Calculated properties

Compound  Symmetry  Method  Lattice constant a [Å]  Lattice constant b [Å]  Cell parameter along the c axis [Å]  observed
LuCoC2  Amm2  LAK  3.400  4.498  6.087  a = 3.423, b = 4.489, c = 5.992 Å (orthorhombic CeNiC2-type, 298 K, Amm2 setting, single crystal XRD, on the paper's own axes)